Simulation summary

crystal	space group	system	functional	remark	result	measured
ordered W₀.₇₅Mo₀.₂₅S₁.₇₅Te₀.₂₅	-	2D sheet, -2.4% biaxial strain in its plane	r²SCAN	doubtful	ionisation energy 5.32 eV	-
BaFBr	F4̄3m	at 4 GPa	LDA	-	calculated electronic band gap 5.48 eV	BaFBr (P4/nmm) at ambient pressure: band gap = 8.3 eV (excitation spectrum threshold)
TiS₂	-	2D sheet, on the lattice of TiSe2	PET-MAD-S 1.6 (machine-learned potential)	without LO-TO splitting	top zone-centre optical mode 349 cm^-1	-
GaSbSeTe₂	-	2D sheet	PBEsol	doubtful: the gap is so narrow that the bands may be crossed or inverted	calculated electronic band gap 0.04 eV	-
InB₇N₈	Amm2	-	PET-MAD-S 1.6 (machine-learned potential)	doubtful: it includes the strain energy of another functional's geometry	formation energy from the elements -0.86 eV/atom	-
Li5TaO5	C2/m	+0.8% uniaxial strain along [100]	optB88-vdW	doubtful	directionally averaged hole effective mass (harmonic mean) 1.886 m_0	-
Fe₅CoNi₂B₈	Pm	-2% uniaxial strain along [100]	MACE-MPA-0 (machine-learned potential)	-	volume 7.8 Å³ per atom	-
FePt₂Ni	P4/mmm	-	PBE	-	volume 13.7 Å³ per atom	-